{"formula": "trigonal ZrSn₂S₃Se₃", "sg": "P3m1", "case": "+1% biaxial strain parallel to (0001)", "xc": "HSE06+D3(BJ)", "calculated VBM–CBM gap [eV]": 1.2}
{"formula": "monoclinic InSbSe₄", "sg": "C2/m", "xc": "DFT (PBEsol)", "Debye temperature from elastic wave velocities [K]": 167.4}
{"formula": "tetragonal ordered Sn₀.₈Ge₀.₂Te", "sg": "I4", "case": "sheared by +3.38% between the [100] and [001] axes", "xc": "PET-OMat-S (machine-learned potential)", "energy difference ΔE with respect to the unstrained lattice [meV/atom]": -1.289, "shear stress σs [GPa]": 0.078}
{"formula": "rhombohedral SrAgZnGa", "sg": "R3m", "xc": "PET-OMat-S (machine-learned potential)", "compression modulus [GPa]": 40}
{"formula": "MgAg2SnS4", "sg": "I-4", "xc": "r2SCAN meta-GGA", "elastic tensor component C13 [GPa]": 51.34, "elastic tensor component C33 [GPa]": 67.99, "elastic tensor component C44 [GPa]": 20.48, "Poisson's ratio from the Hill-averaged bulk and shear moduli": 0.380, "polycrystalline longitudinal sound velocity [km s⁻¹]": 4.265, "isotropic aggregate VS [km s⁻¹]": 1.877}
{"formula": "cubic strontium metasilicate", "sg": "Pm-3m", "expt.": "SrSiO3 (C2/c): static permittivity 7 (approximate value)", "xc": "r2SCAN meta-GGA", "total (electronic + ionic) dielectric constant": 21}
{"formula": "orthorhombic ordered Zn₀.₅Cd₀.₅Te", "sg": "Pmc2₁", "xc": "r2SCAN meta-GGA", "remark": "doubtful: two programs disagree under PBEsol", "direction-averaged optical dielectric constant": 7.524, "isotropically averaged refractive index n(λ → ∞)": 2.743}
{"formula": "aluminum antimonide", "expt.": "volume 28.86 Å³/atom (diffraction)", "xc": "r2SCAN meta-GGA", "atomic volume [Å^3/atom]": 30}